formula; symmetry; system; functional; remark; calculated bandgap [eV]; expt.
hexagonal ordered W0.5Mo0.5Se2; P-6m2, No. 187; +1.5% (0001) biaxial strain; B3PW91; -; 1.69; W0.5Mo0.5Se2 (monolayer, P63/mmc): optical gap = 1.57 eV (monolayer, 300 K, photoluminescence)
monoclinic VPtSe2Te2; P2/m, No. 10; -; PBE+D3(BJ); -; 0.00; -
tetragonal ScZr2C3; I4/mmm, No. 139; -; revTPSS; -; 0.00; -
SnZnO2; P4mm; at 3 GPa; PBE+D3(BJ); -; 0.93; -
tetragonal AuSn3; I4/mmm, No. 139; -; WC; -; 0.00; -
trigonal RbAu3PI; P3m1, No. 156; -; DFT-LDA; doubtful: the gap is so narrow that the bands may be crossed or inverted; 0.05; -
orthorhombic In2TlGaTe4; I222, No. 23; -3.6% (100) biaxial strain; HSE06 hybrid DFT; -; 0.00; -
monoclinic Pt3Pd2Ni3Si4; Pm, No. 6; +0.5% strain applied along the [001] axis; DFT (PBE); -; 0.00; -
orthorhombic tantalum(V) oxide; Cmmm, No. 65; -3% (001) biaxial strain; DFT (PBE); -; 2.21; unstrained Ta2O5 (phase not stated): band gap = 3.9 eV
monoclinic manganese dibromide; C2/m, No. 12; -; HSEsol; -; 4.29; MnBr2 (P-3m1): band gap = 5.1 eV (film, 2 layers, 1.7 K, scanning tunnelling spectroscopy)
ScGaAl4N6; Cm; -; rev-vdW-DF2; -; 3.52; -
tetragonal titania; P42/mnm, No. 136; using the SnO2 cell parameters; DFT-LDA; -; 1.46; unstrained TiO2 (rutile, P42/mnm): band gap = 3.0 eV (direct)
monoclinic SnGeSiS6; Cc, No. 9; -1% (001) biaxial strain; HSE06@PBE; -; 2.79; -
moschelite (mercury(I) iodide); -; -; rev-vdW-DF2; -; 1.07; band gap = 2.37 eV (at 300 K, by optical absorption, on a single crystal)
trigonal ordered ZnS0.5Se0.5; P3m1, No. 156; -; PBE0@PBE; -; 3.14; -
trigonal GaScBN3; P3m1, No. 156; -; PBE0; -; 4.06; -